HSE06@PBE predicts that cristobalite-type BPO4 [I-4] (+2% biaxial strain in the (100) plane) has a computed lowest direct bandgap of 9.458 eV.
Experimentally, SiC (cubic, F-43m) has a smallest direct gap of 6.0 eV (300 K). WC gives 6H-silicon carbide [No. 186] (initial structure: P63mc, variant 2) a computed lowest direct bandgap of 3.056 eV.
PBE0 gives SiSn [No. 186] (+0.75% equibiaxial strain in (0001)) a computed lowest direct bandgap of 1.373 eV.
GW (G0W0@PBE) predicts that RbTlO2 [No. 166] has a computed lowest direct bandgap of 1.938 eV.
GW (G0W0@PBE) predicts that antifluorite lithium sulfide [No. 225] (at 5 gigapascals) has a computed lowest direct bandgap of 6.612 eV.
As measured, ZnSe (F-43m) has a band gap of 2.7 eV (p-type). HSE06@PBE gives zinc-blende ZnSe [F-43m] (-2.4% biaxial strain in the (001) plane) a computed lowest direct bandgap of 2.405 eV.
GGA-PBEsol predicts that B3As2Sb [No. 119] has a computed lowest direct bandgap of 0.798 eV.
Measurements on SnO2 (P42/mnm) find a band gap of 3.6 eV (n-type). GGA-PBEsol gives tetragonal rutile tin dioxide (+1.5% equibiaxial strain in (001)) a computed lowest direct bandgap of 0.793 eV.
GW (G0W0@PBE) gives rock-salt calcium telluride [No. 225] a computed lowest direct bandgap of 3.974 eV.
In the lab, unstrained GaSb (zinc blende, F-43m) shows a band gap of 0.72 eV (300 K, optical absorption). PBE+SOC gives zinc-blende gallium antimonide [No. 216] (+2% equibiaxial strain in (001)) (remark: doubtful: the gap is so narrow that the bands may be crossed or inverted) a computed lowest direct bandgap of 0.083 eV.
GGA-PBEsol gives Ga4P3As [No. 115] a computed lowest direct bandgap of 1.365 eV.
GW (G0W0@PBE) predicts that zinc-blende SiGe (at 1.5 gigapascals) has a computed lowest direct bandgap of 2.421 eV.
HSE06@PBE predicts that La2O2Te [I4/mmm] (+1.5% biaxial strain in the (001) plane) has a computed lowest direct bandgap of 3.333 eV.
When CaF2 (Fm-3m) is measured, the smallest direct gap is 11.7 eV (fluorite, single crystal, Γ15-Γ1 interband transition, above exciton peak, reflection spectra). GGA-PBE gives CaF2 [Fm-3m] a computed lowest direct bandgap of 7.411 eV.
HSE06@PBE gives cubic sodium sulfide (-2% equibiaxial strain in (001)) a computed lowest direct bandgap of 3.579 eV.
As measured, unstrained LaGaO3 (Pnma) has a band gap of 4.4 eV. GGA-PBEsol gives LaGaO3 [R-3c] (on the lattice of LaAlO3) a computed lowest direct bandgap of 4.587 eV.
In the lab, unstrained CaS (NaCl structure, Fm-3m) shows a smallest direct gap of 5.34 eV (2 K, at X). GW (G0W0@PBE) gives rock-salt CaS [Fm-3m] (+1.6% biaxial strain in the (111) plane) a computed lowest direct bandgap of 4.975 eV.
GGA-PBE gives antifluorite rubidium sulfide (+1.6% equibiaxial strain in (001)) a computed lowest direct bandgap of 2.468 eV.
GGA-PBEsol gives Al2PAs [No. 115] a computed lowest direct bandgap of 1.329 eV.
In the lab, C (Fd-3m) shows a smallest direct gap of 7.3 eV (diamond, Γ25'v to Γ15c). PBE0 predicts that C [Fd-3m] has a computed lowest direct bandgap of 7.754 eV.
DFT-LDA gives ScAgSe2 [No. 164] (-0.75% equibiaxial strain in (0001)) a computed lowest direct bandgap of 0.893 eV.
GW (G0W0@PBEsol) gives Sc2AlN3 [No. 164] a computed lowest direct bandgap of 2.975 eV.
Experimentally, Al0.5In0.5N (alloy, wurtzite, P63mc) has an optical gap of 2.56 eV (film, sputtered on sapphire, degenerate n-type 10^20-10^21 cm-3, Burstein-Moss shifted). GW (G0W0@PBE) predicts that InAlN2 [No. 156] has a computed lowest direct bandgap of 1.855 eV.
HSE06@PBE gives chalcopyrite-type LiPN2 a computed lowest direct bandgap of 5.967 eV.